When RaSrCe2O6 (space group P21/m, #11) is calculated with r²SCAN, the mean atomic volume is 17 Å3/atom.

We ran r²SCAN on Sc4NiCu (space group F-43m, #216) and found that its mean atomic volume is 19 Å3/atom.

We ran r²SCAN on Ca2Cu3AuGa4 (space group P-4m2, #115) and found that its mean atomic volume is 18 Å3/atom.

We ran r²SCAN on Au2Si (space group Fm-3m, #225) and found that its mean atomic volume is 18 Å3/atom.

When CaPb2S3 (space group Immm) is calculated with r2SCAN+rVV10, the mean atomic volume is 25 Å3/atom.

When Co2FeAl (space group P4/mmm, #123) is calculated with r²SCAN, the mean atomic volume is 11 Å3/atom.

We ran r2SCAN+rVV10 on Zr2Te3 (space group C2/m, #12) and found that its mean atomic volume is 28 Å3/atom.

We ran r²SCAN on MnPd6Cu (space group P4/mmm, #123) and found that its mean atomic volume is 15 Å3/atom.

We ran r²SCAN on V2Co2Ni5 (space group P-1, #2) and found that its mean atomic volume is 11 Å3/atom.

We ran r²SCAN on Sm11Ni4In9 (space group Cmmm, #65) and found that its mean atomic volume is 25 Å3/atom.

We ran r2SCAN+U on Ca2MnNpO6 (space group R-3) and found that its mean atomic volume is 13 Å3/atom.

When NaVTeO6 (space group P-31c, #163) is calculated with r²SCAN, the mean atomic volume is 13 Å3/atom.

We ran r2SCAN+rVV10 on RbMgAlCl6 (space group P-31c, #163) and found that its mean atomic volume is 27 Å3/atom.

When NiAuZn (space group P21/m) is calculated with r²SCAN, the mean atomic volume is 14 Å3/atom.

We ran r2SCAN+U+rVV10 on C4H14N2O10Te2V2 (space group P-1, #2) and found that its mean atomic volume is 10 Å3/atom. As measured, it has a volume of 10.01 Å³/atom (100 K, diffraction).

When IrCu2Al4 (space group Cmmm, #65) is calculated with r²SCAN, the mean atomic volume is 14 Å3/atom.

When SrSmInBr6 (space group P-31c, #163) is calculated with r2SCAN+rVV10, the mean atomic volume is 37 Å3/atom.

When PdAg4Au3 (space group C2/m, #12) is calculated with r²SCAN, the mean atomic volume is 17 Å3/atom.

We ran r²SCAN on Nb12RhSn3 (space group Pmmm, #47) and found that its mean atomic volume is 18 Å3/atom.

We ran r²SCAN on SrNi2Ga9 (space group P6/mmm) and found that its mean atomic volume is 18 Å3/atom.

When C11H14Cl3NO3 (space group P21, #4) is calculated with r2SCAN+rVV10, the mean atomic volume is 11 Å3/atom.

When Li8NpO6 (space group R-3, #148) is calculated with r2SCAN+U, the mean atomic volume is 10 Å3/atom.

We ran r2SCAN+rVV10 on CrTa2SeS5 (space group Cm, #8) and found that its mean atomic volume is 20 Å3/atom.

We ran r2SCAN+rVV10 on Hg3S2ICl (space group C2/m, #12) and found that its mean atomic volume is 28 Å3/atom. In the lab, it shows a volume of 27.56 Å³/atom (diffraction).

When Co7Sb2O12 (space group C2, #5) is calculated with r2SCAN+U, the mean atomic volume is 11 Å3/atom.

When CuPd2F11 (space group Ibam, #72) is calculated with r2SCAN+rVV10, the mean atomic volume is 15 Å3/atom.

When CdMoSbO6 (space group P42nm) is calculated with r2SCAN+U, the mean atomic volume is 12 Å3/atom.

When MgRhOsO6 (space group P42nm, #102) is calculated with r²SCAN, the mean atomic volume is 11 Å3/atom.

We ran r2SCAN+rVV10 on Ag5PTe4Br2 (space group Amm2, #38) and found that its mean atomic volume is 27 Å3/atom.

When KMgCoH6 (space group P312, #149) is calculated with r²SCAN, the mean atomic volume is 12 Å3/atom.

When YScGa6 (space group P4/mmm, #123) is calculated with r²SCAN, the mean atomic volume is 18 Å3/atom.

When La2PdAs2 (space group P63/mmc) is calculated with r2SCAN+rVV10, the mean atomic volume is 25 Å3/atom.